First-principles data

Compound, Space group, experimental value, Theory, Remark, Highest zone-center phonon frequency [cm-1]
rutile TiO2, "P4_2/mnm, No. 136", "highest zone-centre phonon 826 cm⁻¹ (rutile, Raman)", MACE-MPA-0 (machine-learned potential), without LO-TO splitting, 761
rhombohedral tantalum aluminum carbide Ta5Al2C3, "R-3m, No. 166", -, PET-OMat-S (machine-learned potential), without LO-TO splitting, 650